| Formula | Symmetry | Case | observed | Method | Remark | Result |
|---|---|---|---|---|---|---|
| PbSnCdSe3 | I4mm | - | - | PET-OMAD-S (machine-learned potential) | - | formation energy -0.5 eV/atom |
| TiBr$_2$ (titanium bromide) | - | two-dimensional (2D) nanosheet, +2.4% uniaxial strain along a shortest lattice vector, other dimensions held | - | r²SCAN+rVV10 | doubtful: the gap is so narrow that the bands may be inverted | conduction-band effective mass 1.58 m0 |
| In3GaTe2Se2 | C2 | -1.6% uniaxial strain along [001] | - | HSE06 | - | theoretical E$_g$^dir 0.764 eV |
| CsKBr$_2$ (cesium potassium bromide) | P$\bar{3}$m1 | +1.5% biaxial strain in the (0001) plane, other dimensions held | - | GW (G₀W₀@PBE) | - | theoretical E$_g$^dir 6.625 eV |
| H$_4$MgCdO$_4$ | - | two-dimensional (2D) nanosheet | - | r2SCAN | - | ionization potential 4.4 eV |
| ZrWN$_2$ (zirconium tungsten nitride) | P4/mmm | at 4.5 GPa | - | PBEsol | - | V/N 11 Å^3/atom |
| Si$_2$GeSn | P$\bar{4}$m2 | - | - | LDA | - | V/N 24 Å^3/atom |
| NbZr$_2$CGe$_2$ | I$\bar{4}$m2 | - | - | PBE | doubtful: it includes the strain energy of another functional's geometry | formation energy 0.2 eV/atom |
| Al$_4$P$_3$As | Amm2 | on the lattice of Al4P3Sb | - | WC | - | theoretical E$_g$^dir 1.442 eV |
| ZrSiC$_2$ | R3m | - | - | r2SCAN | - | orientationally averaged effective hole mass (harmonic average) 0.806 m0 |
| PbAl$_2$ZrO$_6$ (lead aluminum zirconium oxide) | R32 | - | - | PBEsol | - | orientationally averaged effective hole mass (harmonic average) 1.246 m0 |
| NbSi$_5$C$_6$ | P3m1 | - | - | PBE | - | electronic DOS in a window of about ±0.4 eV centered on the Fermi energy 0.201 states/eV per atom |
| Ga8P3As5 | P2 | -0.75% uniaxial strain along [100] | - | PBEsol | - | conduction-band effective mass 0.06 m0 |
| HfTiWC | P-6m2 | - | - | PW91 | - | V/N 15 Å^3/atom |
| Ni-In-Al compound Ni$_4$In$_3$Al$_3$ | P2/m | -2.4% uniaxial strain along [100] | - | PBE | - | electronic DOS in a window of about ±0.2 eV centered on the Fermi energy 0.320 states/eV per atom; uniaxial stress (+ tensile, − compressive) -4.551 GPa |
| HfO$_2$ (hafnium oxide) | C2/m | - | HfO2 (monoclinic, P21/c): smallest direct gap 5.61 eV (powder, 300 K, diffuse reflectance) | PBE0 | - | theoretical E$_g$^dir 7.646 eV |
| VCoB$_2$ (vanadium cobalt boride) | I$\bar{4}$m2 | - | - | PBE | doubtful: it includes the strain energy of another functional's geometry | formation energy -0.6 eV/atom |
| Pd$_4$GeSi | P$\bar{6}$m2 | - | - | r2SCAN | doubtful: it includes the strain energy of another functional's geometry | formation energy -0.4 eV/atom |
| Cu$_4$GaAsO$_8$ | I$\bar{4}$m2 | - | - | LDA | doubtful: it includes the strain energy of another functional's geometry | formation energy -1.0 eV/atom |
| Al$_5$GaP$_6$ (aluminum gallium phosphide) | P31m | - | - | r2SCAN | - | theoretical band-gap energy 2.0 eV |
| Ga$_2$NAs | P3m1 | +2% uniaxial strain along [11-20] | - | MACE-MPA-0 (machine-learned potential) | - | V/N 17 Å^3/atom |
| Ga$_2$InC$_2$ (gallium indium carbide) | I4/mmm | - | - | MACE-MPA-0 (machine-learned potential) | - | wavenumber of the lowest-lying optical phonon at the Brillouin zone centre (negative if imaginary) 59.51 cm-1 |
| Ru-Pt compound Ru$_2$Pt | P$\bar{6}$2m | - | - | PET-OMat-S (machine-learned potential) | - | V/N 14 Å^3/atom |
| LaPbAlTiO6 | F-43m | - | - | PBEsol | - | G$_{Hill}$ 110.6 GPa; Young's modulus (Voigt–Reuss–Hill average) 279.4 GPa; elastic stiffness coefficient c$_{11}$ 320.0 GPa; elastic stiffness coefficient c$_{12}$ 135.6 GPa; elastic stiffness coefficient c$_{44}$ 124.9 GPa |